DFT results

DFT-r2SCAN predicts that AuPO4 in C2/c has a theoretical minimum direct band gap of 2.24 eV and a theoretical band gap including spin-orbit coupling of 2.28 eV.

DFT-r2SCAN predicts that zinc hafnium fluoride (ZnHfF₆) in Fm3̄m, cubic has a theoretical minimum direct band gap of 7.59 eV and a theoretical band gap including spin-orbit coupling of 6.83 eV.

DFT-r2SCAN predicts that Ca2ScOsO6 in P21/c has a theoretical minimum direct band gap of 1.15 eV and a theoretical band gap including spin-orbit coupling of 0.77 eV.

DFT-r2SCAN predicts that potassium lanthanum palladium oxide (KLaPdO₃) in C2/m, monoclinic has a theoretical minimum direct band gap of 1.17 eV.

r2SCAN+rVV10 gives HfSeS in P3m1 a theoretical minimum direct band gap of 1.91 eV and a theoretical band gap including spin-orbit coupling of 0.88 eV.

DFT-r2SCAN gives cesium beryllium phosphate in Pnma, orthorhombic a theoretical minimum direct band gap of 6.06 eV.

DFT-r2SCAN predicts that K₃ScSi₂O₇ in P6₃/mmc, hexagonal has a theoretical minimum direct band gap of 4.20 eV.

r2SCAN+U gives Al2V4O9 in C2/c a theoretical minimum direct band gap of 0.89 eV.

r2SCAN+rVV10 gives cesium erbium bromide (Cs₃Er₂Br₉) in R3̄c, rhombohedral (remark: 4f levels left out) a theoretical minimum direct band gap of 4.54 eV.

DFT-r2SCAN gives Ca₂LaSbO₆ in P2₁/c, monoclinic a theoretical minimum direct band gap of 4.67 eV and a theoretical band gap including spin-orbit coupling of 4.29 eV.

DFT-r2SCAN gives Sr₂Cu₃O₄Cl₂ in I4/mmm, tetragonal a theoretical minimum direct band gap of 1.25 eV.

r2SCAN+U+rVV10 gives O1-nickel dioxide in P3̄m1, trigonal a theoretical minimum direct band gap of 1.67 eV.

r2SCAN+U predicts that LiMnF₄·H₂O in Pnma, orthorhombic has a theoretical minimum direct band gap of 2.04 eV.

DFT-r2SCAN predicts that scandium iridium oxide (Sc₂IrO₆) in P4₂/mnm, tetragonal has a theoretical minimum direct band gap of 0.40 eV and a theoretical band gap including spin-orbit coupling of 0.26 eV.

r2SCAN+U gives AlCrV2O6 in R3 a theoretical minimum direct band gap of 1.13 eV.

DFT-r2SCAN predicts that Cu₂BeSiSe₄ in I4̄2m, tetragonal has a theoretical minimum direct band gap of 1.02 eV.

DFT-r2SCAN gives BeSnAsP in I212121 a theoretical minimum direct band gap of 1.18 eV and a theoretical band gap including spin-orbit coupling of 0.95 eV.

DFT-r2SCAN predicts that cubic spinel zinc germanate in Fd3̄m, cubic has a theoretical minimum direct band gap of 2.21 eV. Measurements on Zn2GeO4 (R-3) find a band gap of 4.68 eV.

r2SCAN+rVV10 gives MgCdSe2 in P3m1 a theoretical minimum direct band gap of 1.90 eV.

DFT-r2SCAN predicts that RuTeSe in P213 has a theoretical minimum direct band gap of 0.81 eV and a theoretical band gap including spin-orbit coupling of 0.53 eV.

DFT-r2SCAN gives Cu₂ZnSiSe₃S in Cm, monoclinic a theoretical minimum direct band gap of 1.01 eV.

r2SCAN+rVV10 predicts that bismuth indium sulfide (BiIn₃S₄) in Cc, monoclinic has a theoretical minimum direct band gap of 0.89 eV and a theoretical band gap including spin-orbit coupling of 0.76 eV.

DFT-r2SCAN gives potassium lithium arsenide (KLi₂As) in Pmmn, orthorhombic a theoretical minimum direct band gap of 1.20 eV.

DFT-r2SCAN gives zinc ruthenium oxide (ZnRuO₄) in P2/c, monoclinic a theoretical minimum direct band gap of 0.17 eV.

DFT-r2SCAN gives Sr5Ta4O15 in P-3m1 a theoretical minimum direct band gap of 3.60 eV and a theoretical band gap including spin-orbit coupling of 3.45 eV. Experimentally, it has a band gap of 4.75 eV (powder) and a band gap of 4.75 eV (hexagonal, powder).

r2SCAN+rVV10 predicts that Ag₂HgSnSeS₃ in Cm, monoclinic has a theoretical minimum direct band gap of 0.19 eV and a theoretical band gap including spin-orbit coupling of 0.18 eV.

DFT-r2SCAN gives Ba2MgUO6 in Fm-3m a theoretical minimum direct band gap of 2.32 eV and a theoretical band gap including spin-orbit coupling of 2.01 eV.

r2SCAN+U predicts that cesium sodium vanadium fluoride (Cs₂NaVF₆) in C2/m, monoclinic has a theoretical minimum direct band gap of 1.83 eV.

DFT-r2SCAN predicts that wurtzite-stannite Li₂CdGeS₄ has a theoretical minimum direct band gap of 2.83 eV. When Li2CdGeS4 (Pmn21) is measured, the band gap is 3.1 eV (powder, diffuse reflectance).

DFT-r2SCAN gives bismuth tin oxide (Bi₃SnO₇) in C222₁, orthorhombic a theoretical minimum direct band gap of 0.33 eV and a theoretical band gap including spin-orbit coupling of 0.24 eV.

DFT-r2SCAN predicts that barite-type barium tetrafluoroberyllate has a theoretical minimum direct band gap of 8.73 eV.

r2SCAN+rVV10 predicts that InGaTe3 in Cc has a theoretical minimum direct band gap of 1.07 eV and a theoretical band gap including spin-orbit coupling of 0.80 eV.